First-principles data

rock-salt LiBr [Fm$\bar{3}$m] by MACE-MPA-0 (a learned potential that was trained on PBE), at its own relaxed structure and not DFT's => heat of formation -1.54 eV/atom; vs expt.: formation enthalpy = -350 kJ/mol, or -1.81 eV/atom (cubic)
monoclinic W$_{18}$O$_{49}$ by DFT (r2SCAN) => heat of formation -2.31 eV/atom; vs expt.: formation enthalpy = -13800 kJ/mol (monoclinic)
YTe3 [Cmcm] by HSE06+D3 => heat of formation -1.14 eV/atom
olivine Cd$_{2}$GeO$_{4}$ by revPBE+D3 => heat of formation -1.33 eV/atom
RuGa2 [Fddd] by PET-OMATPES (a learned potential that was trained on r2SCAN), at its own relaxed structure and not DFT's => heat of formation -0.44 eV/atom; vs expt.: formation enthalpy = -123 kJ/mol, or -0.425 eV per atom (give or take 0.017, by direct synthesis calorimetry)
CsLu7S11 [Cmce] by PBE0 => heat of formation -2.23 eV/atom
olivine-type Tm$_{2}$ZnS$_{4}$ by vdW-DF2 => heat of formation -1.88 eV/atom
A-type Pr$_{2}$O$_{3}$ by RPBE => heat of formation -3.07 eV/atom; vs expt.: formation enthalpy = -432.5 kcal/mol, or -3.751 eV/atom (hexagonal, 298 K)
Ni$_{2}$MnIn [Fm$\bar{3}$m] by DFT (PBEsol) => heat of formation -0.05 eV/atom; vs expt.: formation enthalpy = -97.99 kJ/mol (298 K, direct reaction calorimetry)
monoclinic Cu$_{2}$GeS$_{3}$ by rev-vdW-DF2 => heat of formation -0.37 eV/atom; vs expt.: formation enthalpy = -214 kJ/mol, or -0.369 eV per atom (by electromotive force measurements)
CaO by vdW-DF2 => heat of formation -3.38 eV/atom; vs expt.: formation enthalpy = -634.3 kJ/mol (rock-salt, 298 K)
AuI [P4$_{2}$/ncm] by r2SCAN+D3 => heat of formation -0.03 eV/atom; vs expt.: formation enthalpy = 0.2 kcal/mol (298 K)
FeGe(OH)$_{6}$ [P1] by r2SCAN+D3 (remark: D3 may have made this false) => heat of formation -1.30 eV/atom
MgO by PET-OMATPES (a learned potential that was trained on r2SCAN), at its own relaxed structure and not DFT's => heat of formation -2.97 eV/atom; vs expt.: formation enthalpy = -601.7 kJ/mol, or -3.1181 eV/atom (298 K, coarse-crystalline)
TbPO$_{4}$ [I4$_{1}$/amd] by r2SCANh => heat of formation -3.34 eV/atom; vs expt.: formation enthalpy = -1969 kJ/mol (powder, 298.15 K, oxide-melt solution calorimetry)
ZrSiS [P4/nmm] by DFT (PBE) => heat of formation -1.23 eV/atom
CuNb$_{3}$O$_{8}$ [P2$_{1}$/c] by revPBE => heat of formation -2.19 eV/atom
KPb2Cl5 [P21/c] by rVV10 => heat of formation -1.60 eV/atom
zinc-blende HgSe [F$\bar{4}$3m] by PBE+D3 => heat of formation -0.17 eV/atom; vs expt.: formation enthalpy = -43.3 kJ/mol
Hf2Au [I4/mmm] by vdW-DF-cx => heat of formation -0.46 eV/atom
CuH [P63mc] by LAK => heat of formation 0.09 eV/atom; vs expt.: formation enthalpy = 5.1 kcal/mol (298 K)
beta-FeSe [P4/nmm] by vdW-DF2 => heat of formation -0.28 eV/atom; vs expt.: formation enthalpy = -69 kJ/mol (298 K)
2H-MoSe$_{2}$ by SCAN => heat of formation -0.69 eV/atom; vs expt.: formation enthalpy = -234.4 kJ/mol (298 K, fluorine combustion calorimetry)
anatase (TiO$_{2}$) by rVV10 => heat of formation -3.25 eV/atom; vs expt.: formation enthalpy = -938.7 kJ/mol, or -3.243 eV/atom (anatase, 298 K)
RbClO$_{3}$ [R3m] by BEEF-vdW => heat of formation -0.74 eV/atom; vs expt.: formation enthalpy = -0.8134 eV/atom (298 K)
γ-AgI by r2SCANh => heat of formation -0.37 eV/atom; vs expt.: formation enthalpy = -14.91 kcal/mol (zinc blende (γ))
rock-salt ThC [Fm-3m] by BLYP => heat of formation -0.36 eV/atom; vs expt.: formation enthalpy = -126.4 kJ/mol (cubic, 298 K)
hexagonal Mn$_{3}$Ge [P6$_{3}$/mmc] by PBE0 => heat of formation -0.08 eV/atom
alpha-BeBr$_{2}$ by HSEsol => heat of formation -1.15 eV/atom; vs expt.: formation enthalpy = -355.6 kJ/mol (298 K)
La4Cu6MnS10 [P-1] by MS2 => heat of formation -1.26 eV/atom
Sr2PbO4-type Cd$_{2}$SnO$_{4}$ by rev-vdW-DF2 => heat of formation -1.46 eV/atom
alamosite (PbSiO$_{3}$) by MACE-MPA-0 (a learned potential that was trained on PBE), at its own relaxed structure and not DFT's => heat of formation -2.13 eV/atom; vs expt.: formation enthalpy = -273.83 kcal/mol (alamosite)